Simulation summary

Crystal  Space group  System  Theory  Remark  Average volume per atom [Å³ per atom]  observed
Ga2PSb  R3m  biaxially strained by +1.2% in the (0001) plane  r2SCAN+rVV10  -  24.6  -
V4Mo  R-3m  -  AM05  -  13.3  -
V4InAlC2  P-6m2  -  HSE03  -  12.4  -
tetragonal potassium azide  -  uniaxially strained by -1% along [100]  GGA-PBEsol  -  16.1  unstrained KN3 (I4/mcm): volume 16.62 Å³/atom (diffraction)
Ca3TaN3  Cmcm  -  PET-OMat-S (machine-learned potential)  -  17.3  -
Cd2Sn2AsSb3  C2  uniaxially strained by -1.5% along [100]  GGA-PBEsol  -  32.4  -
BaScTe3  C2/m  -  r²SCAN  doubtful: it relaxed to a cell whose proportions differ from the given one's by over 8%  38.5  -
V3C2N  Immm  -  r²SCAN  -  8.8  -